* 1T-Te₂Ti: optB88-vdW mean atomic volume 28.2 Å^3/atom [experiment: volume 26.76 Å³/atom (diffraction)]
* SeTeZr (space group P3m1, No. 156): LDA mean atomic volume 26.1 Å^3/atom
* SnBi (space group I-4m2): GGA-PBEsol mean atomic volume 30.0 Å^3/atom
* face-centered cubic Ru: GGA-PBE mean atomic volume 14.0 Å^3/atom [experiment: Ru (P63/mmc): volume 13.55 Å³/atom (diffraction)]
* CNi₃Zn (space group Pm-3m, No. 221): LDA mean atomic volume 10.0 Å^3/atom
* Al₅B₃N₈ (space group Cm, No. 8): PET-OMat-S (machine-learned potential) mean atomic volume 8.8 Å^3/atom
* MoO₆W (space group P2₁, No. 4): GGA-PBEsol mean atomic volume 13.7 Å^3/atom
* stannite CdCu₂Se₄Sn (space group I-42m, No. 121): SevenNet-0 (machine-learned potential) mean atomic volume 25.4 Å^3/atom [experiment: volume 24.26 Å³/atom (diffraction)]
* C₅Ti₄W (space group R-3m, No. 166): GGA-PBE mean atomic volume 10.2 Å^3/atom
* CoNi3Ge2Si2 (space group Pm), +2.4% biaxial strain in the (001) plane: SevenNet-0 (machine-learned potential) mean atomic volume 12.9 Å^3/atom
* Ba2SrTi3O9 (space group Amm2), +2.4% biaxial strain in the (001) plane: GGA-PBEsol mean atomic volume 12.9 Å^3/atom
* Na (space group Im-3m): WC mean atomic volume 36.9 Å^3/atom [experiment: volume 37.98 Å³/atom (78 K, diffraction)]
* BaCaO₆Ti₂ (space group P4mm, No. 99), +2% biaxial strain in the (001) plane: MACE-MPA-0 (machine-learned potential) mean atomic volume 13.0 Å^3/atom
* rutile O₂Sn (space group P4₂/mnm, No. 136), +3% biaxial strain in the (001) plane: rigid-ion Morse (force field) mean atomic volume 12.5 Å^3/atom [experiment: unstrained O2Sn (P42/mnm): volume 11.97 Å³/atom (diffraction)]
* GeO₆Si₂ (space group C222, No. 21), -1.6% biaxial strain in the (001) plane: PET-OMAD-S (machine-learned potential) mean atomic volume 14.5 Å^3/atom
* AsB₂N (space group P-6m2, No. 187): rev-vdW-DF2 mean atomic volume 13.6 Å^3/atom
* HfO₄Ti (space group P2₁, No. 4): GGA-PBEsol mean atomic volume 10.4 Å^3/atom
* Hg₅S₂Se₂Te (space group Imm2, No. 44): SevenNet-l3i5 (machine-learned potential) mean atomic volume 30.3 Å^3/atom
* Ag₃O₃Sb (space group I-43m, No. 217): SevenNet-l3i5 (machine-learned potential) mean atomic volume 16.3 Å^3/atom
* θ-Al2O3 (space group C2/m): rigid-ion Morse (force field) mean atomic volume 8.9 Å^3/atom [experiment: volume 9.37 Å³/atom (diffraction)]
* GaAlN2 (space group P3m1), +1% biaxial strain in the (0001) plane: GGA-PBEsol mean atomic volume 11.1 Å^3/atom
* HgBa2Ca2Cu3O8 (space group P4/mmm), +0.8% uniaxial strain along [100]: MACE-MPA-0 (machine-learned potential) mean atomic volume 15.5 Å^3/atom
* Nb₂Se₃ (space group P2₁/m, No. 11), -1.5% biaxial strain in the (001) plane: SevenNet-0 (machine-learned potential) mean atomic volume 20.6 Å^3/atom [experiment: unstrained Nb2Se3 (P21/m): volume 20.02 Å³/atom (diffraction)]
* AlGaInP₃ (space group P3m1, No. 156), -2.25% uniaxial strain along [1-100]: GFN1-xTB (tight binding) mean atomic volume 22.9 Å^3/atom